{"compound": "Sc2TcO5", "space_group": "C2/m", "method": "DFT (r2SCAN)", "net magnetization [μB/atom]": 0.0}
{"compound": "Ta₃C₂N", "space_group": "R3̄m, no. 166", "method": "DFT (r2SCAN)", "calculated bandgap [eV]": 0.0}
{"compound": "TaTiEuO₆", "space_group": "Cm, no. 8", "method": "the Hubbard-I limit (on PBEsol, with multiplets scaled to measurement)", "rare-earth valence (Hubbard-I)": 3, "CT energy (filled bands → 4f) [eV]": 3.32}
{"compound": "Li4Cu2S3", "space_group": "Fmmm", "method": "r2SCAN+rVV10", "mass per unit volume [g/cm^3]": 2.89, "signed distance to the hull of all other phases (positive above) [meV atom⁻¹]": 42, "E_coh [eV/atom]": 3.70}
{"compound": "CuNaTe", "space_group": "F4̄3m, no. 216", "method": "hybrid DFT (HSE06)", "calculated bandgap [eV]": 1.7}
{"compound": "PbLi₂I₄", "space_group": "I4/mmm, no. 139", "method": "r2SCAN+rVV10", "Pb-s weight at the VB edge [%]": 21}
{"compound": "SnBr₂", "space_group": "P2₁/m, no. 11", "method": "r2SCAN+rVV10", "formation energy from the elements [eV/atom]": -0.8, "measured": "SnBr2 (Pnma): formation enthalpy -63.6 kcal/mol, or -0.919 eV/atom (single crystal, 298 K)"}
{"compound": "La2MnI", "space_group": "Fd-3m", "method": "DFT-PBE", "mass per unit volume [g/cm^3]": 5.85, "signed distance to the hull of all other phases (positive above) [meV atom⁻¹]": 348, "E_coh [eV/atom]": 3.61, "DOS at EF [per eV per atom]": 1.21}